crystal	symmetry	case	theory	remark	result	measured
F6 Fe1 Mg1	R-3	(0001) biaxial strain, ε_∥ = +2.4%, ε_⊥ = 0	r2SCAN	doubtful: two programs disagree under PBEsol	net spin moment 0.50 μB per atom	-
Ge1 Li2 Te4 Zn1	I-42m	-	HSE06	-	computed lowest direct bandgap 1.370 eV; directionally averaged hole effective mass (harmonic mean) 0.369 m_e	-
In2 O6 Zn3	R3m	-	BEEF-vdW	-	formation energy from the elements -1.48 eV/atom	-
Rh5 Ta3	Cmmm	(001) in-plane biaxial strain of +1.6%	MACE-MPA-0 (machine-learned potential)	-	E(ε) − E(0) 6.228 meV per atom; mean biaxial stress (tension positive) 3.930 GPa	-
Ga4 V2 Zn1	I4/mmm	-	r2SCAN	-	D_calc 6.907 g/cm³; average nearest-neighbor distance 2.589 Å; lattice parameter along the a axis 6.402 Å; unit-cell parameter c 5.235 Å; avg. NN distance at the Zn site (4 neighbors) 2.577 Å	-
Al3 As2 N1	I-4m2	uniaxially strained by +1.5% along [110]	M06-SX	-	computed bandgap energy 1.25 eV	-
Al1 In2 P3	P6322	-	r2SCAN	doubtful: the cell and its end members may not have kept one structure	ΔH_mix relative to AlP (P63/mmc) and InP (P63/mmc) 80.99 meV per atom	-
Bi1 S4 Sb3 Te2	Cm	uniaxially strained by -2% along [010]	rVV10	-	E(ε) − E(0) 2.392 meV per atom; uniaxial stress (tension positive) -1.367 GPa	-
CrNi2Ag	P4/mmm	at 5 GPa	PBEsol	-	atomic volume 11.8 Å3/atom	-
ordered AlTe0.75Se0.25At	P1	-	r2SCAN+D3(BJ)	-	formation energy from the elements -0.71 eV/atom	-
Hg1 Sc2 Se1 Te3	P1	-	r2SCAN	-	min. optical phonon freq. at Γ (imag. as negative) 26.23 cm-1; average ε_∞ 7.386; orientationally averaged refractive index in the long-wavelength limit 2.718	-
Co2P2O7	C2/m	-	r2SCAN	-	computed bandgap energy 1.49 eV	-
O3 Pb2	P21/c	at 16 GPa	r2SCAN	-	atomic volume 13.7 Å3/atom	O3 Pb2 (P21/c) at ambient pressure: volume = 15.28 Å³/atom (diffraction)
Al1 Hf1 Ir1 Os1	F-43m	-	PBEsol	-	directionally averaged hole effective mass (harmonic mean) 0.111 m_e; VRH shear modulus G 132.3 GPa; Hill Young's modulus E_H 337.1 GPa; single-crystal elastic constant C11 420.6 GPa; single-crystal elastic constant C12 162.0 GPa	-
Br2 Ti1	R3m	at the lattice parameters of TiCl2	rVV10	without LO-TO splitting	highest Γ-point phonon frequency 349 cm-1	-
Nb1 Ru2 Ti1	Cmcm	-	PBEsol	-	VRH shear modulus G 67.01 GPa; Hill Young's modulus E_H 184.2 GPa; Poisson's ratio from the Hill-averaged bulk and shear moduli 0.374; v_L (polycrystal) 5.894 km s⁻¹; isotropic aggregate V_S 2.641 km s⁻¹; Debye temperature from elastic wave velocities 361.1 K	-